Benchmark for zinc-blende GaSb

Formation energy. Calculations give -0.141 eV/atom with PET-OMat (a learned potential that was trained on PBE), at its own relaxed structure and not DFT's, -0.235 eV/atom with r2SCAN, -0.097 eV/atom with revTPSS, -0.289 eV/atom with LAK, -0.078 eV/atom with revPBE+D3, -0.206 eV/atom with r2SCAN+rVV10, -0.075 eV/atom with PBEsol+D3(BJ), -0.213 eV/atom with r2SCAN+D3, -0.24 eV/atom with RPA, on the r2SCAN+rVV10 structure, -0.176 eV/atom with BEEF-vdW, -0.084 eV/atom with SevenNet-0+D3(BJ) (machine-learned potential), -0.127 eV/atom with LDA, -0.164 eV/atom with PBE and -0.139 eV/atom with SevenNet-0 (machine-learned potential). Experiment gives -41.9 kJ/mol, or -0.217 eV per atom (formation enthalpy), -45.91 kJ/mol, or -0.2379 eV/atom (formation enthalpy, 298 K, tin solution calorimetry), -9.9 kcal/mol, or -0.215 eV/atom (formation enthalpy, 298 K) and -41.86 kJ/mol, or -0.2169 eV/atom (formation enthalpy, 298 K).

Bulk modulus. Calculations give 51.44 GPa with PBEsol, 48.61 GPa with PET-MAD-S 1.6 (machine-learned potential), 53 GPa with r2SCAN, 47.38 GPa with PBE+rVV10L, 49.5 GPa with LAK, 41.3 GPa with revPBE, 49.5 GPa with AM05, 40.1 GPa with RPBE, 53.4 GPa with HSE06, 54.9 GPa with PBE0, 44.4 GPa with B3LYP, 55.71 GPa with LDA, 52.7 GPa with revPBE+D3 and 46 GPa with PW91. In the lab it is 56 GPa (polycrystal, 298 K), 57 GPa (zincblende) and 56.2 GPa (300 K, from elastic constants).

C11. Calculations give 90.1 GPa with r2SCANh, 87.06 GPa with LDA, 66.3 GPa with BEEF-vdW, 81.85 GPa with PBEsol+D3, 85.19 GPa with r2SCAN+D4, 69.11 GPa with MACE-MPA-0 (machine-learned potential), 83.68 GPa with r2SCAN, 88.8 GPa with PBE0, 50.09 GPa with vdW-DF2, 87 GPa with HSE06, 76.61 GPa with PET-OMat-S+D3(BJ) (machine-learned potential), 92.7 GPa with HSEsol, 80.3 GPa with PBEsol and 41.3 GPa with SevenNet-l3i5 (machine-learned potential). Measurements give 88.34 GPa (single crystal, 300 K) and 88.87 GPa (single crystal, 293 K, ultrasonic).

C44. Calculations give 18.62 GPa with SevenNet-0 (machine-learned potential), 20.76 GPa with SevenNet-l3i5 (machine-learned potential), 37.96 GPa with RPBE+D3, 45.7 GPa with HSE06, 38.62 GPa with PBEsol, 34.7 GPa with rVV10, 36.16 GPa with PW91, 40.6 GPa with revPBE+D3, 48.5 GPa with HSE06+D3, 36.52 GPa with optB86b-vdW, 44.2 GPa with r2SCAN+rVV10 and r2SCAN, 39.49 GPa with r2SCAN, 44.2 GPa with r2SCAN+rVV10 and 35.83 GPa with PBE. Measurements give 43.3 GPa (single crystal, 298 K, adiabatic), 43.2 GPa (300 K), 43 GPa and 44.8 GPa (302 K, ultrasonic pulse-echo).

Longitudinal speed of sound. Calculations give 3.91 km/s with rVV10, 3.98 km/s with vdW-DF3-opt2, 4.25 km/s with SCAN, 3.976 km/s with PET-MAD-S 1.6 (machine-learned potential), 3.891 km/s with rev-vdW-DF2, 4.11 km/s with revPBE+D3, 3.852 km/s with PET-OMAD-S (machine-learned potential), 4.077 km/s with PBEsol, 4.28 km/s with r2SCAN+rVV10, 3.956 km/s with PBE, 4.15 km/s with r2SCAN, 4.16 km/s with r2SCAN+D4, 3.87 km/s with BEEF-vdW and 4.024 km/s with PET-OMat-S+D3(BJ) (machine-learned potential). In the lab it is 4.26 km/s (298 K) and 4.3 km/s.

Cohesive energy. Calculations give 2.93 eV/atom with r2SCAN, 2.9 eV/atom with the RPA on formation and cohesion (on PBEsol's orbitals), 3.11 eV/atom with AFQMC, on the r2SCAN+rVV10 structure, 2.96 eV/atom with RPA, on the r2SCAN+rVV10 structure, 3.109 eV/atom with AFQMC, 3.12 eV/atom with r2SCAN+rVV10, 2.82 eV/atom with PBE and 2.94 eV/atom with diffusion Monte Carlo, on the r2SCAN+rVV10 structure. In the lab it is 584 kJ/mol, or 3.03 eV per atom (zincblende, 298 K, atomization enthalpy from thermochemical data) and 134 kcal/mol, or 2.91 eV per atom.